Computed values

HP3-silicon(IV) sulfide by r2SCAN meta-GGA -> lattice constant a 5.545 Å, lattice constant c 8.695 Å, density 2.290 g/cm³, mean distance to the nearest neighbour 2.136 Å, mean distance from S to its 2 nearest neighbours 2.136 Å [measured: a = 5.42, c = 8.718 Å (X-ray diffraction); SiS2 (orthorhombic, Ibam): density 2.02 g/cm³]
Zn₂CuAl₃ [P3̄m1, no. 164] by MACE-MPA-0 (machine-learned potential) -> volume 15.4 Å³ per atom
Ge3SnO8 [Pmmm] by r2SCAN meta-GGA -> density 6.385 g/cm³, mean distance to the nearest neighbour 1.903 Å, lattice constant a 2.965 Å, lattice constant b 6.360 Å, lattice constant c 6.407 Å, mean distance from the Sn site to its 6 nearest neighbours 2.008 Å
PbSc₂S₄ [R3̄m, no. 166] by HLE17 -> mean electron effective mass 1.99 electron masses